First-principles data

crystal & symmetry & method & remark & result & experiment \\
\hline
K$_{4}$GeP$_{4}$S$_{12}$ & C2/c & DFT (PBEsol) & - & unit cell dimension a 12.026 Å; unit-cell parameter b 7.847 Å; cell length c 23.159 Å; angle between the a and c axes 99.87 degrees & - \\
laurite (ruthenium disulphide) & - & BLYP & - & unit cell dimension a 5.771 Å & a = 5.6 Å (pyrite, 298 K, X-ray diffraction) \\
half-Heusler CoZrSb & F$\bar{4}$3m & HSE06+D3 & - & unit cell dimension a 5.942 Å & a = 6.068 Å (half-Heusler) \\
alpha-niobium dioxide & I4$_{1}$/a & vdW-DF2 & - & unit cell dimension a 13.991 Å; cell length c 6.158 Å & a = 13.7, c = 5.99 Å (powder neutron diffraction) \\
Ga2Sn2S5 & Pna21 & r2SCAN+D3 & - & unit cell dimension a 12.416 Å; unit-cell parameter b 6.254 Å; cell length c 10.869 Å & a = 12.41, b = 6.22, c = 10.88 Å (diffraction, on the paper's own axes) \\
Ag3VO4 & C2/c & HSEsol & - & unit cell dimension a 10.212 Å; unit-cell parameter b 4.948 Å; cell length c 10.092 Å; angle between the a and c axes 116.38 degrees & a = 10.176, b = 4.978, c = 10.214 Å (single crystal, 100 K, single-crystal X-ray diffraction, on the paper's own axes) \\
orthorhombic palladium monogermanide & - & vdW-DF-cx & - & unit cell dimension a 5.768 Å; unit-cell parameter b 3.549 Å; cell length c 6.224 Å & a = 5.782, b = 3.481, c = 6.259 Å (on the paper's own axes) \\
BaIn2O4 & P21/c & r2SCAN+D4 & - & unit cell dimension a 10.397 Å; unit-cell parameter b 5.835 Å; cell length c 14.439 Å; angle between the a and c axes 110.01 degrees & - \\
tetragonal triuranium silicide & - & DFT (PBE) & - & unit cell dimension a 6.009 Å; cell length c 8.522 Å & a = 6.03, c = 8.696 Å (δ, tetragonal) \\
B33 HfPt & Cmcm & r2SCAN+D4 & - & unit cell dimension a 3.371 Å; unit-cell parameter b 10.302 Å; cell length c 4.273 Å & - \\
β-potassium hexafluoroaluminate & - & r2SCAN0 & - & unit cell dimension a 13.210 Å; cell length c 8.532 Å & - \\
Sn2P2S6 & Pc & B3LYP & it relaxed far from the starting structure & unit cell dimension a 6.822 Å; unit-cell parameter b 11.459 Å; cell length c 13.970 Å; angle between the a and c axes 123.80 degrees & a = 6.529, b = 7.485, c = 11.317 Å (on the paper's own axes) \\
α-BeH2 & Ibam & B3LYP & - & unit cell dimension a 4.304 Å; unit-cell parameter b 9.197 Å; cell length c 7.707 Å & a = 4.16, b = 9.082, c = 7.707 Å (diffraction, on the paper's own axes) \\
Fe$_{2}$BP$_{3}$O$_{12}$ & P6$_{3}$/m & r2SCAN+rVV10 & - & unit cell dimension a 7.978 Å; cell length c 7.403 Å & a = 8.035, c = 7.416 Å (293 K, diffraction) \\
C-type gadolinia & - & PBE0 & - & unit cell dimension a 10.804 Å & a = 10.812 Å (C-rare earth (bixbyite), not the stable form) \\
Ba$_{3}$GeS$_{5}$ & Pnma & DFT-LDA & - & unit cell dimension a 11.710 Å; unit-cell parameter b 9.419 Å; cell length c 8.399 Å & a = 12.053, b = 9.55, c = 8.598 Å (296 K, diffraction, on the paper's own axes) \\
A15 Nb3Al & Pm-3n & revPBE+D3 & - & unit cell dimension a 5.097 Å & a = 5.186 Å (A15, ceramic, sintered) \\
thallium mercury chloride (TlHgCl$_{3}$) & Pnma & r2SCAN+rVV10 & - & unit cell dimension a 8.911 Å; unit-cell parameter b 4.275 Å; cell length c 14.072 Å & a = 9.16, b = 4.355, c = 14.04 Å (powder X-ray diffraction, on the paper's own axes) \\
beta-disodium disulfide & P6$_{3}$/mmc & optB88-vdW & - & unit cell dimension a 4.456 Å; cell length c 10.200 Å & a = 4.494, c = 10.228 Å (X-ray rotation and powder photographs) \\
sodium hydride & Fm$\bar{3}$m & DFT (PBEsol) & - & unit cell dimension a 4.790 Å & a = 4.88 Å (rock salt, X-ray diffraction) \\
BiSbTeSe$_{2}$ & R3m & r2SCANh & - & unit cell dimension a 4.183 Å; cell length c 30.588 Å & a = 4.16, c = 29.41 Å (powder XRD of crushed crystals) \\
lutetium iron oxide (LuFe$_{2}$O$_{4}$) & R$\bar{3}$m & DFT-LDA & - & unit cell dimension a 3.346 Å; cell length c 24.491 Å & a = 3.441, c = 25.28 Å (diffraction) \\
o-Fe$_{7}$C$_{3}$ & Pnma & vdW-DF3-opt2 & - & unit cell dimension a 4.484 Å; unit-cell parameter b 6.801 Å; cell length c 11.636 Å & a = 4.537, b = 6.892, c = 11.913 Å (diffraction, on the paper's own axes) \\
rock-salt lead(II) telluride & Fm$\bar{3}$m & rVV10 & - & unit cell dimension a 6.608 Å & a = 6.45 Å (cubic NaCl type, 300 K) \\